Task: estimate the MACE-MPA-0 (machine-learned potential) result for Ta4Co7Ag (R-3m, No. 166) (-3% uniaxial strain along [1-100]).
Answer: mean atomic volume 13.2 A^3/atom

Task: estimate the PBEsol+DMFT result for Ni7Co (R-3m, No. 166).
Answer: max. long-lived d moment (PM state) 1.565 μB and largest unscreened (instantaneous) d-shell local moment 1.839 μB

Task: estimate the HSE06+D3 result for alpha-carbon tetrafluoride (C2/c, No. 15) (at 4 GPa).
Answer: mean atomic volume 10.5 A^3/atom
When CF4 (C2/c) at ambient pressure is measured, the volume is 13.28 Å³/atom (diffraction).

Q: What does LDA give for Ni3Ge (Fm-3m, No. 225)?
A: The mean atomic volume is 10.7 A^3/atom.

Q: What does HSE give for Pd3PtNi6 (Cm, No. 8) (Cm order with 41% unlike pairs) (remark: doubtful: it includes the strain energy of another functional's geometry)?
A: The ΔH_f is -0.25 eV per atom.

Task: estimate the r²SCAN result for La4Rh4InGa (C2/m, No. 12).
Answer: ΔH_f -0.82 eV per atom

Q: What does r2SCAN+rVV10 give for MnSn6 (Cmcm)?
A: The magnetization M is 0.52 μ_B/atom.

Task: estimate the HSE result for Sc4Ru3Pd (P4/mmm, No. 123).
Answer: average DOS within approximately ±0.4 eV of the Fermi level 0.378 states/eV per atom